Computed values

| compound | symmetry | case | observed | functional | result |
|---|---|---|---|---|---|
| YLuBi$_{2}$ | P4/mmm | - | - | PBEsol | lowest optical phonon at the zone centre (negative if imaginary) 43.24 cm⁻¹ |
| Cr2B | I4/mcm | at 4.5 GPa | Cr2B (I4/mcm) at ambient pressure: volume = 9.67 Å³/atom (diffraction) | LDA | volume 9 Å³ per atom |
| Mg3S2Te | Immm | - | - | PET-OMAD-S (machine-learned potential) | shear modulus (Hill average) 39.69 GPa; Young's modulus (Hill average) 98.78 GPa; Poisson's ratio (Hill average) 0.244; longitudinal speed of sound in a polycrystal 5.689 km/s; transverse speed of sound in a polycrystal 3.308 km/s; elastic Debye temperature 401.3 K |
| MgHg6Te7 | R3m | - | - | PBEsol | volume 34 Å³ per atom |
| ZrSi2 | Cmcm | - | refractive index = 3.544 | PBEsol | reflectance at 589 nm 53.68 %; refractive index at 589 nm 4.466; extinction coefficient at 589 nm 2.947; refractive index at 193 nm 1.538; extinction coefficient at 193 nm 3.040 |
| LaCrCl$_{2}$F$_{4}$ | I4/mmm | - | - | HSE12s | calculated band gap 4.7 eV |
| FeBiO4 | I41md | - | - | r²SCAN | volume 12 Å³ per atom |
| NiTe$_{2}$ | Pa$\bar{3}$ | on the lattice of PdTe2 | - | PBEsol | longitudinal speed of sound in a polycrystal 3.268 km/s; transverse speed of sound in a polycrystal 1.812 km/s; elastic Debye temperature 209.2 K |